First-principles data

HSE06 gives a two-dimensional crystal of Sn2S2SeTe (remark: doubtful: the step to a band edge, which was taken from another method's bands, may not hold here) a theoretical band gap of 0.18 eV.
r2SCAN gives lanthanum lutetium oxide (LaLuO3) [C2/m] (-1% uniaxial strain parallel to [100]) a theoretical band gap of 4.31 eV. In the lab, unstrained LaLuO3 (perovskite, Pnma) shows an optical gap of 5.6 eV.
LDA predicts that Co4NiSi10 [Immm] (+1.6% biaxial strain in the (001) plane) has a theoretical band gap of 0.00 eV.
PBE predicts that InCuAg [R3m] has a theoretical band gap of 0.00 eV.
PBE0@PBE gives Rb2TeI6 [Fm-3m] a theoretical band gap of 2.52 eV. When Rb2TeI6 (P4/mnc) is measured, the optical gap is 1.43 eV (optical).
LAK predicts that scandium orthotantalate (ScTaO4) [P-4m2] (P = 7.5 GPa) has a theoretical band gap of 3.32 eV.
GW (G0W0@PBE) gives tetragonal perovskite lead(II) titanate (+1.2% uniaxial strain parallel to [100]) a theoretical band gap of 3.57 eV.
revPBE predicts that RuMo [P4/mmm] (constrained to the NbRu lattice) has a theoretical band gap of 0.00 eV. When unstrained Mo0.5Ru0.5 (alloy) is measured, the band gap is 0 eV (a metal, no gap).
PBEsol gives InTlN2 [P3m1] ((10-10) biaxial strain, ε = -1%) a theoretical band gap of 0.00 eV.
revPBE+D3(BJ) predicts that AlGaIn2S6 [P-6m2] has a theoretical band gap of 0.38 eV.
r²SCAN+D3(BJ) gives indium(II) telluride (InTe) [P63/mmc] a theoretical band gap of 0.51 eV. When InTe (P63/mmc) is measured, the band gap is 2.1 eV (film, 1 layer, scanning tunnelling spectroscopy).
PBE0@PBE predicts that PbSb2O6-type SrSb2O6 [P-31m] (-1.2% biaxial strain in the (0001) plane) has a theoretical band gap of 5.46 eV. Experiment gives unstrained SrSb2O6 (P-31m) a band gap of 5.0 eV (powder, optical).
PBEsol predicts that MoTiSr2O6 [I4/m] ((110) biaxial strain, ε = +1%) has a theoretical band gap of 0.00 eV.
HSE06@PBE gives cubic lead(II) zirconate a theoretical band gap of 3.48 eV.
HSE06@PBE gives Mo4Se5Te3 [P3m1] (+2.4% biaxial strain in the (0001) plane) a theoretical band gap of 0.69 eV.
HSE06 gives ruthenium diphosphide (RuP2) [Pnnm] (constrained to the RuAs2 lattice) a theoretical band gap of 1.12 eV. When unstrained RuP2 (Pnnm) is measured, the optical gap is 1.0 eV (298 K, approximate, sintered sample, diffuse reflectance).
PBE+D3(BJ) gives Mo2W2S7Se [Cm] a theoretical band gap of 0.82 eV.
GW (G0W0@PBE) gives ScMgTe2I [I-4m2] a theoretical band gap of 1.98 eV.
HSE06 gives BiSbSTe2 [R3m] a theoretical band gap of 0.38 eV.
LDA predicts that Mn6ZnGeC2 [P4/mmm] (+0.5% uniaxial strain along [001]) has a theoretical band gap of 0.00 eV.
HSE06@PBE predicts that lanthanum oxyselenide (La2O2Se) [P-3m1] ((0001) biaxial strain, ε = -3%) has a theoretical band gap of 3.54 eV.
PBEsol+D3(BJ) gives zinc-blende indium monophosphide a theoretical band gap of 0.73 eV. As measured, it has a band gap of 1.35 eV (300 K).
HSE06 predicts that MgCa3LiB3N6 [R-3m] ((0001) biaxial strain, ε = +3.6%) has a theoretical band gap of 3.06 eV.
LDA gives CdSn5O6 [Pm] a theoretical band gap of 0.87 eV.